Ge₂MnReO₆ (Fm3̄m) by DFT-PBEsol (remark: doubtful) -> formation energy from the elements -1.1 eV atom⁻¹
In₂Zn₅ (R3̄m) by DFT-PBEsol -> mean atomic volume 18 Å³/atom
AuAg₂Sn₄ (C2/m) by SCAN -> density of states within about 0.2 eV of the Fermi energy 0.379 states/eV per atom
Li₂C₂N₂SeS (P1), P1 configuration, 56% heteroatomic pairs by DFT (r2SCAN) -> relative energy E_rel (reference: Pm ordering) -0.292 meV per atom
KVCl₆ (F4̄3m), uniaxial [111] strain of -2% by hybrid DFT (HSE06) (remark: doubtful) -> hole eff. mass (directional harmonic avg.) 1.845 m_e
MnRhCoSi (F4̄3m), -3% isotropic strain within the (001) plane by TM -> magnetic moment 1.2 μB/atom
ZnInAlSeTe3 (P1) by DFT-PBEsol -> mean atomic volume 30 Å³/atom
cubic NpPd₃ by DFT-PBEsol -> density of states within about 0.4 eV of the Fermi energy 1.867 states/eV per atom, maximum site-projected spin moment 3.170 μB; vs measured: ordered moment = 2 μB (for Np, neutron diffraction)
Hf₆GaAs₂ (P3) by MACE-MPA-0 (machine-learned potential) -> lowest Γ-point phonon frequency excluding acoustic modes (imaginary reported as negative) 62.39 1/cm
NaCaLuH₆ (P6̄), +0.8% isotropic strain within the (112̄0) plane by BEEF-vdW (remark: doubtful) -> hole eff. mass (directional harmonic avg.) 1.542 m_e
LaFeO₃ (R3̄c), spiral magnetic structure, 90° turn angle by DFT (r2SCAN) -> maximum site-projected spin moment 3.866 μB; vs measured: LaFeO3 (Pnma): ordered moment = 4.4 μB (for Fe, 110 K, neutron powder diffraction)
Ca₂Ir₂In (Immm) by DFT (LDA) -> density of states within about 0.2 eV of the Fermi energy 0.453 states/eV per atom
K₂NiPbO₄ (P2/m), magnetic ordering: ferromagnetic by DFT (r2SCAN) -> maximum site-projected spin moment 1.677 μB
In₂GaAl₂N₅ (I4̄m2) by r2SCAN0 -> computed E_g (direct) 3.065 eV
LaCo₂B₂ (I4/mmm) by DFT-PBEsol -> density of states within about 0.2 eV of the Fermi energy 0.439 states/eV per atom
Gd3ZrO (P-4m2) by hybrid DFT (HSE06) -> mean atomic volume 24 Å³/atom
TiVO4 (Pmc21) by DFT-PBEsol -> lowest Γ-point phonon frequency excluding acoustic modes (imaginary reported as negative) 63.14 1/cm
SbP (C2/m), at 1 GPa by DFT (r2SCAN) -> density of states within about 0.2 eV of the Fermi energy 0.208 states/eV per atom, average Fermi velocity 10.57 10⁵ m/s
NbVPd6 (P-6m2) by DFT (r2SCAN) -> lowest Γ-point phonon frequency excluding acoustic modes (imaginary reported as negative) -57.77 1/cm
C₈H₁₂N₄ (P1̄), at 2 GPa by DD-r2SCANH -> computed band gap 6.9 eV
VSe2 (P63mc) by DFT (LDA) (remark: doubtful: it includes the strain energy of another functional's geometry) -> formation energy from the elements -0.7 eV atom⁻¹
MgCdHg₂Te₄ (Pmm2) by PBEsol+D3(BJ) (remark: doubtful: it includes the strain energy of another functional's geometry) -> formation energy from the elements -0.2 eV atom⁻¹
BaGa₂P₂O₇ (R32) by DFT-PBEsol (remark: doubtful: the cell's symmetry or starting geometry may have kept it from a lower structure) -> mean atomic volume 17 Å³/atom
Cd₃Hg₂S₄Te (Imm2) by Stillinger-Weber (force field) -> lowest Γ-point phonon frequency excluding acoustic modes (imaginary reported as negative) 44.27 1/cm